Simulation summary

crystal; space group; system; experiment; theory; remark; result
β-NaFeO2-type LiInS2; -; -; band gap = 3.57 eV (orthorhombic wurtzite-type (beta-NaFeO2 type), single crystal, 300 K, optical absorption edge); G0W0 with spin-orbit coupling; -; calculated band-gap energy 3.9 eV
LiSc(CN2)2; P2/m; -; -; r2SCAN meta-GGA; -; clamped-ion dielectric permittivity ε(∞) 4.43
ThO(CO3); Amm2; -; -; HSE06 hybrid DFT; -; net spin moment 0.0 μB/atom
PtCuBe2; P4/mmm; -; -; r2SCAN+rVV10, from the Fermi surface; -; mean plasma frequency 6.50 eV
CdCN2; R-3m; gap: HSE06, wavelength: 589, thickness: 500; -; r2SCAN with independent particles and HSE06's gap, at 589 nm; -; "n at 589 nm (for ħω < direct Eg) 2.07; optical birefringence at λ = 589 nm (provided ħω is below the direct bandgap) 0.733"
NaZnP; Pnma; -; -; HSE06 hybrid DFT; -; calculated band-gap energy 2.0 eV
ordered W0.75Mo0.25Te2; P-6m2; -; -; the Wannier-Mott model (on r2SCAN's masses and permittivity); -; "exciton radius in the hydrogenic Wannier-Mott model 19.6 Å; Wannier-Mott exciton binding energy 0.027 eV"
BaHI; P4/nmm; -; volume = 30.56 Å³/atom (diffraction); HSE06+D3; -; cell volume per atom 27 Å³/atom
AuIn2; Fm-3m; -; -; r2SCAN meta-GGA; -; net spin moment 0.0 μB/atom
BaHPO3; R3m; -; -; r2SCAN+rVV10; without LO-TO splitting; highest Γ-point phonon frequency 2651 cm^-1
ScMg2; Fd-3m; -; -; r2SCAN meta-GGA; the magnetic order is undecided; "maximum on-site magnetic moment 0.32 μB; magnetization 0.08 T; abs(P(EF)) 39 %; min(E_non-FM) − EFM 2.3 meV per magnetic atom"
KSbO3; Pm-3m; -; -; r2SCAN+rVV10; -; "calculated density 5.60 g/cc; crystal binding energy relative to isolated atoms 4.19 eV/atom; total density of states (TDOS) at EF 0.033 per eV per atom"